DFT results

Q: What does LDA give for monoclinic YSc2Al2N5 in C2/m, #12 (remark: doubtful: it includes the strain energy of another functional's geometry)?
A: The formation energy is -1.86 eV/atom.

Task: estimate the PBE+D3(BJ) result for monoclinic Ga2Te2S in Cc, #9.
Answer: volume 28.4 Å³/atom

Task: estimate the rVV10 result for an isolated sheet of orthorhombic copper(II) telluride (1-layer).
Answer: formation energy 0.08 eV/atom

Q: What does PW91 give for a sheet of Hf2TiSe6 in R-3 (2 layers)?
A: The work function is 5.34 eV.

Q: What does LDA give for rhombohedral C (carbon) in R-3m, #166?
A: The volume is 8.7 Å³/atom.
Experiment gives C (Fd-3m) a volume of 5.67 Å³/atom (323 K, diffraction).

Q: What does GGA-PBEsol give for a Li substitutional on Na in monoclinic Na2Zn2S3 in P21/c, #14 (1-in-8 replacement)?
A: The theoretical widest gap near the Fermi level is 2.116 eV and the theoretical gap between filled and empty levels is 2.116 eV.
Measurements on undoped Na2Zn2S3 (C2/c) find a band gap of 3.6 eV (powder, diffuse reflectance).

Task: estimate the HSE result for monoclinic In3P2As in Cm, #8.
Answer: theoretical widest gap near the Fermi level 0.923 eV and theoretical gap between filled and empty levels 0.923 eV

Q: What does revPBE give for rhombohedral CoAg (11-20) in R-3m, #166 (t_film = 8.1 Å)?
A: The work function is 3.68 eV.

Task: estimate the r²SCAN result for a (010) film of Zr3RuW2Si3 (about 12 Å thick ({10-10} on the underlying hexagonal axes)).
Answer: density of states within about 0.2 eV of the Fermi level 0.687 states/eV per atom

Task: estimate the GFN1-xTB (tight binding) result for orthorhombic ordered Ge0.125Si0.875 in Pmm2, #25.
Answer: volume 22.3 Å³/atom

Q: What does GGA-PBEsol give for a B substitutional on Si (site 3 of 5) in trigonal ordered Ge0.375Si0.625 in P3m1, #156 (1-in-20 replacement)?
A: The lattice constant a is 3.853 Å, the lattice constant c is 12.76 Å, the mean distance from the doped site to its 4 nearest neighbours is 2.125 Å and the change in volume per atom is -2.709 %.

Task: estimate the LDA result for a (001)-oriented film of HfNi (ca. 8 Å thick, outermost hafnium exchanged for zirconium).
Answer: theoretical band gap 0.00 eV

Task: estimate the GGA-PBE result for monoclinic Zn2SnSiO6 in Cm, #8.
Answer: shear modulus (Hill average) 36.86 GPa, Young's modulus (Hill average) 95.69 GPa, highest zone-centre vibration of the computed cell 765.9 cm⁻¹, energy of mixing from ZnSnO3 and ZnSiO3 in the C2/m structure 68.64 meV/atom, Poisson's ratio (Hill average) 0.298 and longitudinal speed of sound in a polycrystal 5.061 km/s

Q: What does HSE06@PBE give for an isolated sheet of monoclinic Hf3SSe5 in Cm, #8 (1-layer)?
A: The electron affinity is 4.64 eV.

Task: estimate the PET-OMAD-S (machine-learned potential) result for a neutral Pb-on-As antisite (8-fold site) in Mg4PbP2As2 in P4/mmm (36-atom cell, from the pure elements).
Answer: formation energy 1.82 eV

Q: What does GGA-PBEsol give for a (100)-oriented film of WMoGe2Si2 (~8 Å thick, indexed on the ordered crystal's axes)?
A: The density of states within about 0.2 eV of the Fermi level is 0.678 states/eV per atom.